Computed values

At the PBE level, TiHf3S8 (P-4m2, no. 115) shows a ρ_calc of 5.806 g/cm^3, a mean NN distance of 2.506 Å, an a-axis length of 4.344 Å, a cell parameter along the c axis of 12.72 Å and a S-site bond length averaged over the 2 nearest neighbours of 2.506 Å. According to PBE, Ni6GeSi2 (P-62m) has a ρ_calc of 7.763 g/cm^3, a mean NN distance of 2.361 Å, an a-axis length of 6.515 Å, a cell parameter along the c axis of 2.798 Å and an average first-shell bond length around the Ni site of 2.550 Å. At the PBEsol level, Li4Au (R-3m, no. 166) shows a ρ_calc of 4.278 g/cm^3, a mean NN distance of 2.782 Å, an a-axis length of 2.919 Å, a cell parameter along the c axis of 35.46 Å and a Li-site bond length averaged over the 12 nearest neighbours of 2.940 Å. Measurements on MoC (P-6m2) find a density of 8.7 g/cm³ (γ, hexagonal) and a = 2.903, c = 2.82 Å (B_h). According to PBE, γ-MoC has a ρ_calc of 8.605 g/cm^3, a mean NN distance of 2.199 Å, an a-axis length of 2.917 Å, a cell parameter along the c axis of 2.827 Å and a C-site bond length averaged over the 6 nearest neighbours of 2.199 Å. At the PBEsol level, AlGaTlSb3 (P3m1, no. 156) shows a ρ_calc of 5.876 g/cm^3, a mean NN distance of 2.693 Å, an a-axis length of 4.455 Å, a cell parameter along the c axis of 10.96 Å and a Tl-site bond length averaged over the 4 nearest neighbours of 2.817 Å. Experiment gives FeBr3 (R-3) a density of 4.5 g/cm³ (hexagonal) and a = 6.42, c = 18.4 Å (α-TiCl3 type, X-ray diffraction). According to rev-vdW-DF2, FeBr3 (R-3, no. 148) (remark: not the ground state) has a ρ_calc of 4.546 g/cm^3, a mean NN distance of 2.546 Å, an a-axis length of 6.387 Å, a cell parameter along the c axis of 18.33 Å and a Fe-site bond length averaged over the 6 nearest neighbours of 2.547 Å. At the PBEsol level, SnPb3O (Pm-3m, no. 221) shows a ρ_calc of 10.06 g/cm^3, a mean NN distance of 2.706 Å, an a-axis length of 4.998 Å and a Pb-site bond length averaged over the 2 nearest neighbours of 2.499 Å. According to r²SCAN, Al2GaIn5As6Sb2 (Pm, no. 6) has a ρ_calc of 5.179 g/cm^3, a mean NN distance of 2.580 Å, an a-axis length of 7.411 Å, a unit cell dimension b of 4.281 Å, a cell parameter along the c axis of 14.27 Å and a β (conventional cell) of 99.97 deg. According to r²SCAN, MgCdSeTe (Pmm2) has a ρ_calc of 4.617 g/cm^3, a mean NN distance of 2.667 Å, an a-axis length of 4.448 Å, a unit cell dimension b of 4.458 Å, a cell parameter along the c axis of 6.227 Å and a Cd-site bond length averaged over the 4 nearest neighbours of 2.752 Å. According to PBE+D3(BJ), AuBiO2 (P4mm) has a ρ_calc of 11.74 g/cm^3, a mean NN distance of 2.306 Å, an a-axis length of 4.032 Å, a cell parameter along the c axis of 3.809 Å and an Au-site bond length averaged over the 4 nearest neighbours of 2.317 Å. According to PBE, CuSrF3 (P2/m, no. 10) has a ρ_calc of 3.212 g/cm^3, a mean NN distance of 2.043 Å, an a-axis length of 4.672 Å, a unit cell dimension b of 3.987 Å, a cell parameter along the c axis of 6.071 Å and a β (conventional cell) of 107.9 deg. At the rev-vdW-DF2 level, MgGeTi2O6 (R3) shows a ρ_calc of 4.334 g/cm^3, a mean NN distance of 1.939 Å, an a-axis length of 5.175 Å, a cell parameter along the c axis of 14.31 Å and a Ti-site bond length averaged over the 6 nearest neighbours of 1.997 Å. According to PBEsol, Al2MnB6 (C2/m, no. 12) has a ρ_calc of 3.962 g/cm^3, a mean NN distance of 1.899 Å, an a-axis length of 8.047 Å, a unit cell dimension b of 2.965 Å, a cell parameter along the c axis of 6.144 Å and a β (conventional cell) of 96.49 deg. According to PBEsol, Hg3S2Se (Cc) has a ρ_calc of 7.791 g/cm^3, a mean NN distance of 2.560 Å, an a-axis length of 7.298 Å, a unit cell dimension b of 12.65 Å, a cell parameter along the c axis of 7.295 Å and a β (conventional cell) of 109.4 deg. At the r²SCAN level, SrK3 (Pm-3m, no. 221) shows a ρ_calc of 1.207 g/cm^3, a mean NN distance of 4.637 Å, an a-axis length of 6.557 Å and a K-site bond length averaged over the 12 nearest neighbours of 4.637 Å. Experimentally, FeSb2 (Pnnm) has a density of 8.27 g/cm³ (seinajokite, marcasite type) and a = 5.821, b = 6.51, c = 3.167 Å (marcasite, 20 K, synchrotron powder XRD, on the paper's own axes). At the PBE level, FeSb2 (Pnnm, no. 58) shows a ρ_calc of 8.037 g/cm^3, a mean NN distance of 2.575 Å, an a-axis length of 5.757 Å, a unit cell dimension b of 6.505 Å, a cell parameter along the c axis of 3.303 Å and a Sb-site bond length averaged over the 4 nearest neighbours of 2.671 Å.